crystal & symmetry & system & theory & result & experimental value \\
\hline
hexagonal Mo$_4$Ni$_3$ & P6/mmm & - & r2SCAN & lattice parameter a 4.732 angstrom; cell length c 4.790 angstrom & - \\
triclinic Mg$_2$Cd$_4$Se$_5$Te & P1 & phosphorus substituting for selenium (site 5 of 5), substitution level 1/20 & r2SCAN & lattice parameter a 4.349 angstrom; cell length b 7.544 angstrom; cell length c 11.46 angstrom; avg. dopant–NN distance (4 neighbors) 2.508 angstrom; volume change per atom -0.431 % & - \\
tetragonal V$_4$N$_3$ & I4/mmm & - & r2SCAN & lattice parameter a 4.061 angstrom; cell length c 7.959 angstrom; D$_{calc}$ 6.219 g/cm³; average distance from each atom to its closest neighbor 2.006 angstrom; minimum atomic pair distance r$_{min}$ 1.990 angstrom & - \\
tetragonal Ag$_2$InBSe$_4$ & I-4 & - & r2SCAN & lattice parameter a 5.929 angstrom; cell length c 10.69 angstrom & - \\
trigonal Pd$_2$Ge & P31m & titanium substituting for palladium (11-fold site), substitution level 1/18 & r2SCAN & lattice parameter a 6.667 angstrom; cell length c 3.553 angstrom; avg. dopant–NN distance (11 neighbors) 2.852 angstrom; volume change per atom 0.605 % & - \\
tetragonal Na$_2$HgSe$_2$ & I4/mmm & cadmium substituting for sodium, substitution level 1/10 & r2SCAN & lattice parameter a 4.187 angstrom; cell length c 16.58 angstrom; avg. dopant–NN distance (5 neighbors) 2.838 angstrom; volume change per atom -0.922 % & - \\
rhombohedral Cd$_2$Zn$_3$S$_3$Se$_2$ & R3m & - & r2SCAN & lattice parameter a 4.004 angstrom; cell length c 49.85 angstrom & - \\
monoclinic AuAgPd$_2$In & Cm & - & r2SCAN & lattice parameter a 5.159 angstrom; cell length b 2.984 angstrom; cell length c 11.40 angstrom; D$_{calc}$ 12.10 g/cm³; average distance from each atom to its closest neighbor 2.783 angstrom; mean bond length at the Au site for 12-fold coordination 2.900 angstrom & - \\
tetragonal BaMgPt$_2$Al & I-4m2 & - & r2SCAN & lattice parameter a 4.312 angstrom; cell length c 11.69 angstrom; D$_{calc}$ 8.840 g/cm³; average distance from each atom to its closest neighbor 2.764 angstrom; minimum atomic pair distance r$_{min}$ 2.611 angstrom & - \\
hafnium indium carbide MAX phase & P6$_3$/mmc & - & r2SCAN & lattice parameter a 3.310 angstrom; cell length c 14.78 angstrom & a = 3.31 Å (powder, X-ray diffraction) \\
orthorhombic Ti$_3$Mo$_2$Si$_3$ & Amm2 & - & r2SCAN & lattice parameter a 5.029 angstrom; cell length b 12.64 angstrom; cell length c 7.421 angstrom & - \\
Fr2HCl & R-3m & - & r2SCAN & lattice parameter a 4.829 angstrom; cell length c 23.97 angstrom & - \\
tetragonal ScZn$_2$Ga & P4/mmm & - & r2SCAN & lattice parameter a 4.001 angstrom; cell length c 4.105 angstrom & - \\
monoclinic indium niobate (InNbO$_4$) & P2/c & cadmium substituting for indium, substitution level 1/4 & r2SCAN & lattice parameter a 4.882 angstrom; cell length b 5.834 angstrom; cell length c 5.169 angstrom; avg. dopant–NN distance (6 neighbors) 2.252 angstrom; volume change per atom 1.393 % & - \\
tetragonal La$_2$PtAu$_3$Al$_4$ & P-4m2 & - & r2SCAN & lattice parameter a 4.435 angstrom; cell length c 10.41 angstrom & - \\
monoclinic cesium tetraiodomercurate (Cs$_2$HgI$_4$) & P2$_1$ & selenium substituting for iodine (site 3 of 4), substitution level 1/16 & r2SCAN & lattice parameter a 7.971 angstrom; cell length b 8.211 angstrom; cell length c 11.21 angstrom; d$_{avg}$ (doped site to nearest atom) 2.535 angstrom; volume change per atom -2.760 % & - \\